First-principles data

Crystal  Symmetry  System  measured  Functional  Remark  Result
BiTiBaNaO6  F-43m  -  -  DFT-PBEsol  -  V/N 13.4 Å³/atom
B4N3P  P-6m2  -  -  r²SCAN+rVV10  -  orientationally averaged effective hole mass (harmonic average) 0.069 m₀
titanium bismuth oxide Ti8BiO7  Cmmm  -1.2% biaxial strain in the (001) plane  -  DFT-PBE  -  total magnetic moment per atom 0.03 Bohr magnetons per atom
ScNbO4  P-4m2  at 8 GPa  -  DFT-PBE  -  lattice constant a 3.479 Å; c 5.137 Å; mass density 5.391 g cm⁻³; mean nearest-neighbour (NN) spacing 2.005 Å; distance from oxygen to the closest atom in its first coordination shell 1.971 Å; largest O–ligand distance in the first coordination shell 2.040 Å
AuBiO2  P4mm  on the lattice of AgBiO2  -  PBE+D4  doubtful  density of states N(E) averaged over approximately E_F ± 0.2 eV 0.205 states/eV per atom
cesium lithium tin nitride CsLiSnN2  P-4m2  -0.5% biaxial strain in the (001) plane  -  DFT-PBEsol  -  lattice constant a 3.726 Å; c 6.797 Å; mass density 5.044 g cm⁻³; mean nearest-neighbour (NN) spacing 2.295 Å; distance from cesium to the closest atom in its first coordination shell 3.050 Å; largest Cs–ligand distance in the first coordination shell 3.726 Å
GaAl2Sb3  I-4m2  -  -  SevenNet-l3i5 (machine-learned potential)  -  lowest zone-center optical phonon frequency (negative if imaginary) 54.68 1/cm
GeSiO4  P63  -3% biaxial strain in the (0001) plane  -  rigid-ion Morse (force field)  -  V/N 17.9 Å³/atom
zinc-blende ZnS  F-43m  -  band gap = 3.54 eV (zincblende, 300 K, direct)  HSE06@PBE  -  theoretical minimum direct band gap 3.151 eV
molybdenum chromium oxide MoCrO4  Cmm2  +2% uniaxial strain along [100]  -  DFT-PBE  -  largest O–ligand distance in the first coordination shell 2.005 Å; average lateral strain -0.441 %
δ-TaN  -  -  TaN (phase not stated): bulk modulus = 288 GPa  DFT-r2SCAN  -  incompressibility 353 GPa
HfSi2O6  C222  -  -  DFT-PBE  -  formation enthalpy -2.95 eV/atom
HfZr2TiO8  I-4  -  -  DFT-PBE  -  theoretical minimum direct band gap 3.545 eV
CoIrNi2Si8  R-3m  +2% uniaxial strain along [0001]  -  DFT-PBE  -  density of states N(E) averaged over approximately E_F ± 0.4 eV 0.215 states/eV per atom
SiC  P3m1  -  SiC (3C, F-43m): smallest direct gap = 6.0 eV (298 K)  GFN1-xTB (tight binding)  -  theoretical minimum direct band gap 2.930 eV
PbTiO3  R3m  -  -  PET-OMat-S (machine-learned potential)  -  lowest zone-center optical phonon frequency (negative if imaginary) 59.42 1/cm
HfCl4  P2/c  -  volume = 27.35 Å³/atom (diffraction)  PBE+D3(BJ)  -  V/N 27.3 Å³/atom
hexagonal Co2Ge  P63/mmc  at 10 GPa  -  DFT-PBEsol  -  V/N 10.7 Å³/atom
LiAg2MnO3  P42/mnm  -  -  PBE+U  -  total magnetic moment per atom 0.00 Bohr magnetons per atom
WMo3N4  C2/m  +3% uniaxial strain along [010], other dimensions held  -  DFT-r2SCAN  -  mean nearest-neighbour (NN) spacing 2.174 Å; distance from nitrogen to the closest atom in its first coordination shell 2.161 Å; largest N–ligand distance in the first coordination shell 2.240 Å
lead zinc sulfide PbZnS2  R-3m  -  -  DFT-PBE  -  V/N 21.4 Å³/atom
2H-SnS2  P-3m1  +5.4% shear strain between [1-100] and [0001]  unstrained SnS2 (P-3m1): highest zone-centre phonon = 339 cm⁻¹ (single crystal, room-temperature far-infrared reflectivity)  PET-OMat-S+D3(BJ) (machine-learned potential)  without LO-TO splitting  maximum zone-center phonon frequency (no LO-TO splitting) 338 1/cm
Sn4S7Se  Cm  +3% biaxial strain in the (100) plane, other dimensions held  -  SevenNet-l3i5+D3(BJ) (machine-learned potential)  -  total energy per atom referenced to zero strain 17.51 meV per atom; direction-averaged in-plane stress σ_ip (positive for tension) 3.688 GPa
intermetallic Mg2PrCu9  P63/mmc  -  -  r²SCAN+D3(BJ)  -  total magnetic moment per atom 0.03 Bohr magnetons per atom
InGaN2  P4/mmm  -  -  DFT-PBEsol  -  stiffness matrix element C44 146.6 GPa
GaAl3N4  Cm  -1.5% biaxial strain in the (001) plane, other dimensions held  GaAl3N4 (alloy, P63mc): band gap = 5.2 eV (film, doped, 295 K, photoluminescence)  HSE06@PBE  -  theoretical minimum direct band gap 5.122 eV
CdMnSe2  C2/m  +0.5% biaxial strain in the (010) plane  -  DFT-PBEsol  -  V/N 20.8 Å³/atom
niobium cadmium phosphide Nb2Cd3P4  P-43m  -  -  DFT-r2SCAN  -  V/N 22.1 Å³/atom
intermetallic AgCu2Al3  P4/mmm  -  -  DFT-PBEsol  -  density of states N(E) averaged over approximately E_F ± 0.2 eV 0.342 states/eV per atom
Mg3SiGe2N6  P31m  P31m order with 33% unlike pairs  -  PET-OMat-S (machine-learned potential)  -  energy per atom referenced to the P31m-ordered phase with 67% unlike pairs 8.504 meV per atom
NaCl-type HfC  -  at 15 GPa  -  DFT-PBEsol  -  V/N 11.6 Å³/atom
gold indium vanadium selenide AuInV4Se8  F-43m  -  -  DFT-PBEsol  -  V/N 21.6 Å³/atom